Simulation summary

compound & space group & system & method & remark & result & lab value \\
\hline
Pt3Co2 & Cmmm & - & PET-OMat-S (machine-learned potential) & - & volume 14.0 A^3/atom & - \\
CrCoBa2O5 & Ima2 & - & PBE+U & - & unit-cell parameter a 17.68 angstrom; cell length b 5.883 angstrom; lattice parameter c 5.592 angstrom & - \\
Fe5Hf & F-43m & biaxial ε∥ = -2%, (001) plane & PBEsol & - & ρ 10.39 g cm⁻³; average nearest-neighbor distance 2.438 angstrom; shortest bond length from Hf to its first coordination sphere 2.733 angstrom; longest center-to-vertex distance in the Hf coordination polyhedron 2.876 angstrom; strain perpendicular to the (001) plane 1.874 % & - \\
Mg6GeO8 & Fm-3m & +0.8% biaxial strain in the (001) plane & r²SCAN & - & calculated minimum direct band gap 5.065 eV & - \\
Mn8VW3 & P3m1 & - & WC & - & density of states within about 0.4 eV of the Fermi energy 1.349 states/eV per atom & - \\
Ni3IrV4 & R-3m & - & PBEsol & - & density of states within about 0.2 eV of the Fermi energy 1.169 states/eV per atom; spin polarization near the Fermi level -18.13 %; largest atomic spin magnetic moment 0.440 μ_B & - \\
Ga2SrP2 & P6_3/mmc & - & r2SCAN0 & - & calculated minimum direct band gap 2.075 eV & - \\
Al2Ca6O & Fm-3m & - & PBEsol & - & volume 25.9 A^3/atom & - \\
ordered Mg0.5Zn0.5O & I-42d & biaxial ε∥ = -0.75%, (001) plane & LDA & doubtful & hole effective mass mh* harmonically averaged over directions 0.901 m_0 & - \\
Ni4HfP2 & P4_2/mnm & - & PBE & - & total magnetic moment per atom 0.00 μ_B/atom & - \\
Mg2GeO4 & Fd-3m & at 2.5 GPa & HSE06 & - & unit-cell parameter a 8.205 angstrom; ρ 4.454 g cm⁻³; average nearest-neighbor distance 1.853 angstrom; shortest bond length from O to its first coordination sphere 1.772 angstrom; longest center-to-vertex distance in the O coordination polyhedron 1.772 angstrom; ΔV/V0 -1.328 % & Mg2GeO4 (spinel, Fd-3m) at ambient pressure: a = 8.255 Å, density = 4.38 g/cm³ \\
Hf3Fe & Cmcm & +1% biaxial strain in the (001) plane & PBEsol+DMFT & - & calculated Eg 0.00 eV & - \\
CuMnSi & Cm & - & HSE06 & - & total magnetic moment per atom 0.53 μ_B/atom & - \\
IrAsTe & Pca2_1 & uniaxially strained by -1.5% along [010] & HSE06 & - & calculated Eg 1.38 eV & - \\
As2O3 & P-42_1c & - & PET-OMat-S+D3(BJ) (machine-learned potential) & - & C11 11.66 GPa; C12 13.48 GPa; C13 1.26 GPa; C33 100.6 GPa; C44 8.51 GPa & - \\
CrB-type MnB & - & biaxial ε∥ = +2%, (001) plane & LDA & - & total magnetic moment per atom 0.77 μ_B/atom & unstrained MnB (Cmcm): saturation moment per atom = 0.77 μB (10 K, vibrating-sample magnetometry) \\
Ga2Cu3Ni3 & Pmmm & - & r²SCAN & - & density of states within about 0.2 eV of the Fermi energy 0.329 states/eV per atom; Hill-averaged shear modulus GH 75.40 GPa; polycrystalline Young's modulus (Hill) 198.3 GPa; Poisson's ratio (Voigt–Reuss–Hill average) 0.315; isotropic aggregate VP 5.528 km s⁻¹; S-wave velocity of the polycrystalline material 2.873 km s⁻¹ & - \\
Ga6PdBa & P4/mmm & biaxial ε∥ = +1%, (001) plane & r²SCAN & - & strain energy 1.300 meV per atom; mean in-plane stress σ∥ (positive = tensile) 1.080 GPa & - \\
GaInAsSb & P4/mmm & 0.5 GPa & optB88-vdW & - & volume 25.0 A^3/atom & - \\
InCu2BO4 & I-4 & - & r²SCAN & - & density of states within about 0.2 eV of the Fermi energy 0.461 states/eV per atom & - \\
Sn2CaPbO6 & P4/mmm & - & SCAN+rVV10 & - & calculated Eg 2.43 eV & - \\
ferroelectric TaLiO3 & - & uniaxially strained by -1% along [1-100] & HSE06 & - & mean lateral strain ε_lat 0.202 % & - \\
Ge2Te & Cmcm & fixed Si2Te cell & r2SCAN+rVV10 & - & density of states within about 0.2 eV of the Fermi energy 0.168 states/eV per atom & - \\
Co6InSb & P4/mmm & - & PET-OMat-S (machine-learned potential) & - & volume 13.0 A^3/atom & - \\